hybrid DFT (HSE06) predicts that ZnTa2O6 (space group P42/mnm) has a calculated largest energy gap near the Fermi level of 4.422 eV and a calculated ε(lowest unoccupied) − ε(highest occupied) of 4.422 eV. In experiments on ZnTa2O6 (Pbcn), the band gap is 4.36 eV.
hybrid DFT (HSE06) predicts that orthorhombic Hf₃N₂O₃ (space group Cmc2₁, orthorhombic) has a calculated largest energy gap near the Fermi level of 4.570 eV and a calculated ε(lowest unoccupied) − ε(highest occupied) of 4.570 eV.
hybrid DFT (HSE06) predicts that the Pᵢ× defect in monoclinic RbVP₂S₇ (space group C2, monoclinic) (33-atom supercell) has a calculated largest energy gap near the Fermi level of 1.982 eV, a calculated ε(lowest unoccupied) − ε(highest occupied) of 1.982 eV, a net spin magnetization integrated over the cell of 5 μ_B and a largest on-site spin moment of 1.835 μ_B.
MN15 predicts that the P(In)× defect in orthorhombic InAl₄PAs₄ (space group Imm2, orthorhombic) (50-atom supercell) (remark: doubtful) has a calculated largest energy gap near the Fermi level of 1.809 eV.
DFT (r2SCAN) gives the Hᵢ× defect in rock-salt potassium hydride (32-atom supercell) a calculated largest energy gap near the Fermi level of 2.554 eV and a calculated ε(lowest unoccupied) − ε(highest occupied) of 1.030 eV.
DFT (LDA) gives the V(Rb)× defect in tetragonal RbKCa₂Sb₂ (space group P4mm, tetragonal) (24-atom supercell) a calculated largest energy gap near the Fermi level of 1.330 eV and a calculated ε(lowest unoccupied) − ε(highest occupied) of 0.000 eV.
r2SCAN+rVV10 gives the Ge(As) defect in tetragonal Cs₂SrCdAs₂ (space group P4̄m2, tetragonal) (1 in every 16 substituted) a calculated largest energy gap near the Fermi level of 0.757 eV and a calculated ε(lowest unoccupied) − ε(highest occupied) of 0.757 eV.
hybrid DFT (HSE06) predicts that the Au(Zn) defect in B4 zinc oxide (1 in every 18 substituted) (remark: doubtful) has a calculated largest energy gap near the Fermi level of 1.214 eV. When undoped ZnO (P63mc) is measured, the band gap is 3.37 eV (300 K).
hybrid DFT (HSE06) predicts that the Pt(Cu) defect in 2H-ScCuO₂ (1 in every 8 substituted) has a calculated largest energy gap near the Fermi level of 1.747 eV, a calculated ε(lowest unoccupied) − ε(highest occupied) of 0.527 eV, a net spin magnetization integrated over the cell of 1 μ_B and a largest on-site spin moment of 0.318 μ_B. In experiments on undoped ScCuO2 (phase not stated), the band gap is 3.5 eV.
RS-DDH predicts that the Ge(Si) defect in monoclinic MgInSiN₃ (space group Cc, monoclinic) (1 in every 8 substituted) has a calculated largest energy gap near the Fermi level of 3.606 eV and a calculated ε(lowest unoccupied) − ε(highest occupied) of 3.606 eV.
optPBE-vdW gives Ag substituting for Zn (site 3 of 6) in MgZn6O7 (space group Cm) (1 in 18) a calculated largest energy gap near the Fermi level of 0.804 eV and a calculated ε(lowest unoccupied) − ε(highest occupied) of 0.000 eV.
HSE06+D3(BJ) predicts that monoclinic Hg₇BiO₈ (space group Cm, monoclinic) (closely spaced impurity pair) has a calculated largest energy gap near the Fermi level of 1.031 eV and a calculated ε(lowest unoccupied) − ε(highest occupied) of 1.031 eV.
hybrid DFT (HSE06) predicts that the Hg(Li) defect in orthorhombic LiBeSb (space group Cmc2₁, orthorhombic) (1 in every 8 substituted) has a calculated largest energy gap near the Fermi level of 0.633 eV and a calculated ε(lowest unoccupied) − ε(highest occupied) of 0.000 eV.
DFT (r2SCAN) predicts that the Sc(Y)× defect in monoclinic YScIn₂N₄ (space group P2₁/m, monoclinic) (32-atom supercell) has a calculated largest energy gap near the Fermi level of 1.607 eV and a calculated ε(lowest unoccupied) − ε(highest occupied) of 1.607 eV.
revTPSS gives the P(Al)× defect (site 3 of 6) in monoclinic Al₃PAs₂ (space group Pm, monoclinic) (48-atom supercell) a calculated largest energy gap near the Fermi level of 0.853 eV and a calculated ε(lowest unoccupied) − ε(highest occupied) of 0.171 eV.
DFT (LDA) gives Ag4HgGe2S7 (space group Cc) a calculated largest energy gap near the Fermi level of 0.406 eV and a calculated ε(lowest unoccupied) − ε(highest occupied) of 0.406 eV.
B3PW91 predicts that the Zr(Ti) defect in lithium niobate-type magnesium titanate (1 in every 8 substituted) has a calculated largest energy gap near the Fermi level of 5.323 eV and a calculated ε(lowest unoccupied) − ε(highest occupied) of 5.323 eV. Measurements on undoped MgTiO3 (R-3) find a band gap of 3.7 eV (298 K).
DFT (r2SCAN) predicts that the V(Cd)× defect (site 4 of 4) in monoclinic Cd₄Zn₄S₇Te (space group Pm, monoclinic) (32-atom supercell) (remark: doubtful: the moment doesn't fit the electron count, so bands are partly filled on this k-mesh) has a calculated largest energy gap near the Fermi level of 1.399 eV and a calculated ε(lowest unoccupied) − ε(highest occupied) of 0.000 eV.
hybrid DFT (HSE06) predicts that the Oᵢ× defect in triclinic Bi₄V₂O₁₁ (space group P1̄, triclinic) (34-atom supercell) has a calculated largest energy gap near the Fermi level of 3.424 eV and a calculated ε(lowest unoccupied) − ε(highest occupied) of 3.424 eV.
GAM predicts that the Hᵢ× defect in orthorhombic La₃SbO₇ (space group Cmcm, orthorhombic) (44-atom supercell) has a calculated largest energy gap near the Fermi level of 2.146 eV and a calculated ε(lowest unoccupied) − ε(highest occupied) of 0.234 eV.
HISS gives the Cᵢ× defect in trigonal Ba₃Rh₂BiO₉ (space group P3̄m1, trigonal) (30-atom supercell) a calculated largest energy gap near the Fermi level of 0.715 eV, a calculated ε(lowest unoccupied) − ε(highest occupied) of 0.261 eV, a net spin magnetization integrated over the cell of 2 μ_B and a largest on-site spin moment of 1.011 μ_B.
hybrid DFT (HSE06) predicts that the Oᵢ× defect in tetragonal Ac₃O₄I (space group P4/mmm, tetragonal) (32-atom supercell) has a calculated largest energy gap near the Fermi level of 2.516 eV and a calculated ε(lowest unoccupied) − ε(highest occupied) of 2.516 eV.
DFT (PBEsol) predicts that the Cd(Ga) defect (next to 3 As and 1 P) in monoclinic Ga₃Al₂P₂As₃ (space group C2, monoclinic) (1 in every 9 substituted) has a calculated largest energy gap near the Fermi level of 1.298 eV and a calculated ε(lowest unoccupied) − ε(highest occupied) of 0.000 eV.
hybrid DFT (HSE06) gives SnSi7Ge8 (space group Amm2) a calculated largest energy gap near the Fermi level of 0.976 eV and a calculated ε(lowest unoccupied) − ε(highest occupied) of 0.976 eV.
DD-r2SCANH predicts that orthorhombic Au₂BrI (space group Cmme, orthorhombic) has a calculated largest energy gap near the Fermi level of 2.735 eV and a calculated ε(lowest unoccupied) − ε(highest occupied) of 2.735 eV.
HISS+SOC predicts that Ga4Al3As7 (space group R3) has a calculated largest energy gap near the Fermi level of 2.350 eV and a calculated ε(lowest unoccupied) − ε(highest occupied) of 2.350 eV.
DFT (r2SCAN) gives monoclinic SiTeI (space group C2/m, monoclinic) a calculated largest energy gap near the Fermi level of 1.423 eV and a calculated ε(lowest unoccupied) − ε(highest occupied) of 1.423 eV.
r2SCAN+rVV10 predicts that ZnTe (space group F-43m) has a calculated largest energy gap near the Fermi level of 1.758 eV and a calculated ε(lowest unoccupied) − ε(highest occupied) of 1.758 eV. As measured, it has a band gap of 2.2 eV (sphalerite).
hybrid DFT (HSE06) gives the P(Se) defect in rhombohedral Cu₃NbSeTe₃ (space group R3m, rhombohedral) (1 in every 4 substituted) a calculated largest energy gap near the Fermi level of 1.515 eV and a calculated ε(lowest unoccupied) − ε(highest occupied) of 0.000 eV.
RS-DDH gives zinc-blende SiGe (space group F4̄3m, cubic) a calculated largest energy gap near the Fermi level of 0.905 eV and a calculated ε(lowest unoccupied) − ε(highest occupied) of 0.905 eV. Experiment gives Si0.5Ge0.5 (alloy, amorphous) an optical gap of 1.43 eV (film, hydrogenated a-Si,Ge:H, about 50 at.% Ge, magnetron sputtered, Tauc plot).
DFT (r2SCAN) predicts that the C(O) defect (site 3 of 4) in monoclinic lanthanum tantalate (space group P2₁/c, monoclinic) (dopant: C, 3.12%) has a calculated largest energy gap near the Fermi level of 1.629 eV and a calculated ε(lowest unoccupied) − ε(highest occupied) of 1.629 eV.
hybrid DFT (HSE06) predicts that the Te(Se) defect (site 2 of 4) in wurtz-kesterite Li₂ZnSnSe₄ (1 in every 16 substituted) has a calculated largest energy gap near the Fermi level of 2.497 eV and a calculated ε(lowest unoccupied) − ε(highest occupied) of 2.497 eV. Experiment gives undoped Li2ZnSnSe4 (Pc) a band gap of 2.0 eV (powder, diffuse reflectance).